Cd4MgS4Se [R3m], +0.8% (11-20) biaxial strain; DSH; calculated band gap 2.29 eV
HfWZr2C4 [Pmmm], lattice parameters set to HfWTi2C4 values; r2SCAN; calculated band gap 0.00 eV
CaInCl3 [Cmcm], lattice parameters set to CaInBr3 values; GW (G₀W₀@r²SCAN); calculated band gap 5.61 eV
AgNCO [P2_1/m], ε = -4.5% along [100], all other strain components zero; rVV10; calculated band gap 2.78 eV
CaMn2As2 [P2_1/m]; MS0; calculated band gap 0.00 eV
Mo2CSi [Pmn2_1]; HSE06; calculated band gap 0.00 eV
Sc4In2AlN7 [R3m]; HISS; calculated band gap 2.68 eV
Sr5MgS6 [C2/m], uniaxially strained by +2.4% along [010]; OFR2; calculated band gap 2.63 eV
WNi4 [I4/mmm], lattice parameters set to WRh4 values; LDA (VWN); calculated band gap 0.00 eV
Sc2SnSiO7 [Cm]; RS-DDH; calculated band gap 6.91 eV
Ga7P3Bi2Sb2 [R3m], lattice parameters set to In7P3Bi2Sb2 values; r2SCAN; calculated band gap 0.00 eV
YZrIn2 [Fm-3m]; HISS; calculated band gap 0.00 eV
In3AlPSb3 [Amm2], lattice parameters set to In3AlAsSb3 values; HSE06; calculated band gap 0.32 eV
KNaAg2C4N4 [P2/m]; PBE0; calculated band gap 5.26 eV
CdInGaSe2Te2 [C2], +2.4% uniaxial strain along [001], other dimensions held; DSH; calculated band gap 2.02 eV
Na2TaBiO6 [R3]; GLLB-SC; calculated band gap 3.05 eV
orthorhombic ZnGeN2, uniaxially strained by -2% along [100]; Hartree-Fock; calculated band gap 11.03 eV [experimental value: unstrained ZnGeN2 (beta-NaFeO2-type orthorhombic, Pna21): band gap 3.4 eV (powder, UV-vis diffuse reflectance)]
InGaAl2N4 [Amm2]; r²SCANh; calculated band gap 2.82 eV
Sc2ZnAl3 [P6_3/mmc]; vdW-DF3-opt2; calculated band gap 0.00 eV
InAlSTe [Pm], +1% (001) biaxial strain, out-of-plane dimension fixed; HSE06; calculated band gap 1.43 eV
CuAg2C3N3S3 [Cm], +1.2% (001) biaxial strain; HSE06; calculated band gap 3.23 eV
LaOsSi3 [I4mm], -3% biaxial strain in the (001) plane; HSE06; calculated band gap 0.00 eV
Ga5Al3P5As3 [P3m1], lattice parameters set to In5Al3P5As3 values; HSE06; calculated band gap 1.20 eV
CaInVF6 [P312], uniaxially strained by -1.5% along [0001]; r2SCAN; calculated band gap 1.03 eV
TiTa3Nb2C3 [P3m1]; PBEsol; calculated band gap 0.00 eV
BaBi2O4 [C2/m], at 4.5 GPa; HSE06+D3(BJ); calculated band gap 3.45 eV
ZrGaAl [P4/nmm]; HSE06; calculated band gap 0.00 eV
SC16 AlAs; M06-SX; calculated band gap 1.16 eV [experimental value: AlAs (F-43m): band gap 2.16 eV (298 K)]
KAuSe2O8 [P-1], lattice parameters set to RbAuSe2O8 values; PBE0; calculated band gap 4.40 eV
ScTaO4 [I-4m2]; r2SCAN; calculated band gap 3.25 eV
Mg2ZnBN3 [P6_3/mmc]; LDA; calculated band gap 0.89 eV
W4SeS3Te4 [Cm]; r²SCAN+D3(BJ); calculated band gap 1.09 eV